compound	space group	experiment	functional	volume [Å³/atom]
LiPd2Pb	Fm-3m	volume 16.26 Å³/atom (diffraction)	rSCAN	17